ErNbC₂ (R-3m)
functional: PBEsol
formation energy: -0.5 eV per atom

Sr2MnCoO6 (Fm-3m), -1.6% uniaxial strain along [110]
functional: SevenNet-l3i5 (machine-learned potential)
V/N: 12 Å³/atom

Hf₃SiO₈ (Cmmm), Pmmn order
functional: HSE06
remark: doubtful: it includes the strain energy of another functional's geometry
energy per atom referenced to the Immm atomic arrangement: -6.202 meV per atom

Ti₂HfMoSi₄ (Pmm2)
functional: vdW-DF-cx
formation energy: -0.4 eV per atom

ReAg (Cmmm)
functional: PBE
remark: without LO-TO splitting
highest Γ-point phonon frequency: 178 cm-1

B1 sodium fluoride, +2% biaxial strain in the (111) plane, other dimensions held
functional: PBE
strain energy: 2.556 meV per atom
average of the two in-plane principal stresses (tension taken as positive): 1.998 GPa

lead hafnate (Amm2)
functional: HSE06
theoretical bandgap: 3.7 eV
observed: PbHfO3 (perovskite, Pbam): band gap = 3.4 eV (optical measurement)

Ba₂ZrTiO₆ (Fm-3m)
functional: LAK
formation energy: -3.6 eV per atom

CuSe (Fm-3m)
functional: revPBE
mean density of states in a window of roughly ±0.2 eV centred on E_F: 0.501 states/eV per atom
mean carrier speed at the Fermi energy: 8.417 10⁵ m/s

LuSbAs (C2), +1.5% uniaxial strain along [010]
functional: PBEsol
lattice constant a: 5.748 Å
length of lattice vector b: 5.721 Å
cell parameter along the c axis: 16.89 Å
mass per unit volume: 8.889 g cm⁻³
mean nearest-neighbor separation: 2.820 Å
distance from arsenic to the closest atom in its first coordination shell: 2.663 Å

CsBaClI₂ (Pmmm)
functional: PET-OMAD-S (machine-learned potential)
V/N: 49 Å³/atom

KLaHfPbO₆ (F-43m)
functional: PBEsol
mass per unit volume: 7.699 g cm⁻³
mean nearest-neighbor separation: 2.218 Å
lattice constant a: 8.287 Å
mean Pb-site bond distance (CN = 6): 2.115 Å

alpha-quartz germanium dioxide (P3₂21)
functional: LDA
mass per unit volume: 4.476 g cm⁻³
lattice constant a: 4.889 Å
cell parameter along the c axis: 5.626 Å
shortest Ge–X distance (X any atom): 1.741 Å
observed: density = 4.2797 g/cm³ (quartz form, X-ray), a = 4.987, c = 5.652 Å (α-quartz type, 299 K)

2H-tungsten diselenide, -1.6% uniaxial strain along [1-100]
functional: MACE-MPA-0+D3(BJ) (machine-learned potential)
remark: without LO-TO splitting
highest Γ-point phonon frequency: 300 cm-1
observed: unstrained WSe2 (P63/mmc): highest zone-centre phonon = 310 cm⁻¹ (resonant Raman scattering)

Cd₅ZnS₅Se (P2), +3% uniaxial strain along [001]
functional: LDA
effective mass of electrons: 0.09 m_e

Pb₃GeSSe₂Te, two-dimensional structure, +0.75% uniaxial strain along a shortest lattice vector
functional: PBE
lattice constant a: 4.367 Å
length of lattice vector b: 8.660 Å
mean nearest-neighbor separation: 2.756 Å
thickness between the outermost atoms: 3.144 Å
distance from lead to the closest atom in its first coordination shell: 2.794 Å
first-shell Pb bond distance (max.): 3.226 Å

InSb₃S₆ (R3m)
functional: PBE+D3(BJ)
mass per unit volume: 4.810 g cm⁻³
mean nearest-neighbor separation: 2.670 Å
lattice constant a: 3.868 Å
cell parameter along the c axis: 53.76 Å
mean radius of the first coordination shell around the sulfur site: 2.741 Å

GeSi₂O₆ (C2)
functional: SevenNet-l3i5 (machine-learned potential)
V/N: 14 Å³/atom

Nb4O5S5 (P-1)
functional: PBE
remark: doubtful
mean density of states in a window of roughly ±0.4 eV centred on E_F: 0.258 states/eV per atom

K₂NaGaP₂ (Ibam), +1.5% uniaxial strain along [010]
functional: PBE+D4
V/N: 25 Å³/atom
observed: unstrained K2NaGaP2 (Ibam): volume = 25.56 Å³/atom (diffraction)

ZrTi₂PdSi₄ (Pm), +1% biaxial strain in the (010) plane
functional: PBEsol
first-shell Pd bond distance (max.): 2.821 Å
perpendicular strain ε_⊥ along the (010) normal: -0.933 %

CsPbClI₂ (Pmmm)
functional: PBE
mass per unit volume: 4.587 g cm⁻³
mean nearest-neighbor separation: 3.282 Å
lattice constant a: 4.700 Å
length of lattice vector b: 5.647 Å
cell parameter along the c axis: 8.584 Å
mean Pb-site bond distance (CN = 2): 2.824 Å

Nb₄N (Pm-3m)
functional: r2SCAN
V/N: 16 Å³/atom

L12 LuGa₃, +4.5% uniaxial strain along [111], other dimensions held
functional: PBE
mean nearest-neighbor separation: 2.980 Å
distance from gallium to the closest atom in its first coordination shell: 2.980 Å
first-shell Ga bond distance (max.): 3.070 Å